DFT results

Formula & Symmetry & System & Method & Remark & Result & experiment \\
\hline
PtPd2 & I4/mmm & - & MACE-MPA-0 (machine-learned potential) & - & volume per atom 15.5 Å3/atom & - \\
Pb5Ge2Si5 & Pmm2 & - & DFT-PBEsol & - & formation energy 0.36 eV per atom & - \\
zirconium disilicide & #70 & in the TaSi$_{2}$ lattice & DFT-PBE & - & calculated bandgap 0.00 eV & unstrained ZrSi2 (phase not stated): band gap 0 eV (metallic, no gap) \\
HfNF & #216 & - & vdW-DF-C09 & without LO-TO splitting & ω$_{max}$(Γ) 538 cm⁻¹ & - \\
lutetium tantalate & #115 & pressure: 3 GPa & PET-OMat-S (machine-learned potential) & - & wavenumber of the lowest-lying optical phonon at the Brillouin zone centre (negative if imaginary) -136.8 cm⁻¹ & - \\
Mn$_{2}$Co$_{5}$Pt & #123 & - & PET-OMat-S (machine-learned potential) & - & isotropic shear modulus μ (Hill approximation) 118.7 GPa; aggregate Young's modulus Y (VRH) 284.4 GPa; elastic tensor component C$_{11}$ 368.9 GPa; elastic tensor component C$_{12}$ 26.44 GPa; elastic tensor component C$_{13}$ 101.7 GPa; elastic tensor component C$_{33}$ 225.7 GPa & - \\
tin dioxide & #227 & - & DFT-PBE & - & theoretical density 2.811 g/cc; average nearest-neighbor distance ⟨d$_{NN}$⟩ 1.933 Å; cell parameter a 8.930 Å; mean bond length between the Sn site and its 4 nearest neighbours 1.933 Å & SnO2 (cassiterite, P42/mnm): density 6.99 g/cm³ (gem-quality mineral) \\
ordered Ga$_{0.25}$Al$_{0.75}$N & #8 & Cm atomic arrangement with 42% mixed pairs & SevenNet-0 (machine-learned potential) & - & volume per atom 10.9 Å3/atom & - \\
ordered ZnS$_{0.6}$Se$_{0.4}$ & #160 & uniaxial [1-100] strain of -1% & DFT-PBE & - & cell parameter a 3.905 Å; unit-cell parameter c 48.36 Å; theoretical density 4.500 g/cc; average nearest-neighbor distance ⟨d$_{NN}$⟩ 2.385 Å; smallest first-neighbour distance of zinc 2.352 Å; longest Zn–neighbour distance in the first coordination sphere 2.487 Å & - \\
ordered Hf$_{0.5}$Zr$_{0.5}$O$_{2}$ & #14 & - & DFT-PBE & doubtful: it includes the strain energy of another functional's geometry & formation energy -3.49 eV per atom & - \\
HfV$_{3}$O$_{8}$ & #115 & - & DFT-PBEsol & doubtful: it includes the strain energy of another functional's geometry & formation energy -2.45 eV per atom & - \\
diamond (carbon) & - & pressure: 8 GPa & GFN1-xTB (tight binding) & - & B$_{0}$ 560 GPa & C (diamond, Fd-3m) at ambient pressure: bulk modulus 442 GPa (isothermal) \\
ordered MoSe$_{0.5}$S$_{1.5}$ & - & atomically thin sheet, uniaxial Δa/a$_{0}$ = -0.8%, with a the shortest lattice vector & PW91 & - & calculated bandgap 1.76 eV & - \\
CuZr & #8 & (100) in-plane biaxial strain of -2.4% & MACE-MPA-0 (machine-learned potential) & - & volume per atom 17.6 Å3/atom & - \\
Na2TlBC2 & P-6m2 & - & DFT-PBE & - & DOS within ~0.2 eV of E$_{F}$ 0.256 states/eV per atom & - \\
ordered Mg$_{0.5}$Zn$_{0.5}$O & #160 & pressure: 4 GPa & DFT-PBEsol & - & relative change in volume ΔV/V$_{0}$ -2.792 % & - \\
HfSiC$_{2}$ & #186 & - & DFT-PBEsol & - & formation energy -0.03 eV per atom & - \\
hafnium nitride & #194 & uniaxial [0001] strain of -0.8% & DFT-r2SCAN & - & volume per atom 11.4 Å3/atom & unstrained HfN (Fm-3m): volume 11.53 Å³/atom (diffraction) \\
CoNiSi$_{4}$ & #123 & uniaxial [001] strain of +1.5% & DFT-PBE & - & cell parameter a 3.790 Å; unit-cell parameter c 5.446 Å; theoretical density 4.880 g/cc; average nearest-neighbor distance ⟨d$_{NN}$⟩ 2.324 Å; smallest first-neighbour distance of nickel 2.349 Å; longest Ni–neighbour distance in the first coordination sphere 2.349 Å & - \\
ordered WS$_{0.5}$Se$_{1.5}$ & #164 & P-3m1 atomic arrangement with 5% mixed pairs & rev-vdW-DF2 & - & theoretical density 8.842 g/cc; average nearest-neighbor distance ⟨d$_{NN}$⟩ 2.504 Å; cell parameter a 3.268 Å; unit-cell parameter c 25.86 Å & - \\
B2 CuPd & Pm-3m & +2% biaxial strain in the (001) plane & revPBE & - & volume per atom 14.1 Å3/atom & unstrained CuPd (Pm-3m): volume 13.34 Å³/atom (diffraction) \\
AuCuGe$_{2}$ & #164 & - & DFT-PBE & - & DOS within ~0.2 eV of E$_{F}$ 0.354 states/eV per atom; average band velocity magnitude at E$_{F}$ 9.904 10⁵ m/s & - \\
Tl3AsSe3 & R3m & - & DFT-PBE & - & cell parameter a 10.24 Å; unit-cell parameter c 7.272 Å; theoretical density 6.977 g/cc; average nearest-neighbor distance ⟨d$_{NN}$⟩ 2.756 Å; smallest first-neighbour distance of selenium 2.430 Å; longest Se–neighbour distance in the first coordination sphere 2.430 Å & a = 9.8, c = 7.08 Å, density 7.83 g/cm³ \\
PdCrO2 & C2/m & +1.5% biaxial strain in the (001) plane & PET-OMat-S (machine-learned potential) & - & strain energy per atom 4.138 meV/atom; ⟨σ$_{∥}$⟩ (tension positive) 3.694 GPa & - \\